Calculated properties

Q: What does GGA-PBEsol give for Ga$_{5}$NPAs$_{3}$ [Cm, #8]?
A: The average volume per atom is 19 Å³ per atom.

Q: What does GGA-PBEsol give for MnCo$_{5}$Ga$_{2}$ [I4/mmm, #139] (biaxially strained by -1% in the (110) plane)?
A: The average volume per atom is 11 Å³ per atom.

Q: What does MACE-MPA-0+D3(BJ) (machine-learned potential) give for orthorhombic BaSi2 [Pnma] (+2.4% biaxial strain in the (100) plane)?
A: The average volume per atom is 29 Å³ per atom.
In the lab, unstrained BaSi2 (Pnma) shows a volume of 29.03 Å³/atom (diffraction).

Task: estimate the GGA-PBEsol result for PdIn [Pnma, #62].
Answer: average volume per atom 18 Å³ per atom

Q: What does GGA-PBEsol give for ordered Ga$_{0.5}$Al$_{0.5}$P$_{0.5}$As$_{0.5}$ [Cm, #8]?
A: The average volume per atom is 21 Å³ per atom.

Q: What does TM give for Mg$_{2}$Pd$_{5}$Ag$_{3}$Au$_{2}$ [Cm, #8] (external pressure of 5 GPa)?
A: The average volume per atom is 15 Å³ per atom.

Q: What does PET-OMat-S (machine-learned potential) give for HfNb2WC3 [R3m] (at 6 GPa)?
A: The average volume per atom is 12 Å³ per atom.

Q: What does r²SCAN give for Al4InGaN2 [P-6m2]?
A: The average volume per atom is 13 Å³ per atom.

Task: estimate the r²SCAN result for Mo$_{3}$Mn$_{2}$ [P4/mmm, #123] (remark: doubtful).
Answer: average volume per atom 15 Å³ per atom

Q: What does SevenNet-0+D3(BJ) (machine-learned potential) give for CdAl$_{4}$Se$_{7}$ [C2/c, #15]?
A: The average volume per atom is 25 Å³ per atom.

Q: What does OFR2 give for CdSe (cadmium(II) selenide) [P6$_{3}$/mmc, #194]?
A: The average volume per atom is 23 Å³ per atom.
Experiment gives CdSe (P63mc) a volume of 28.05 Å³/atom (diffraction).

Task: estimate the HSE result for ordered Cs$_{0.5}$Na$_{0.5}$BiTi$_{2}$O$_{6}$ [Amm2, #38] (biaxially strained by -1% in the (001) plane).
Answer: average volume per atom 14 Å³ per atom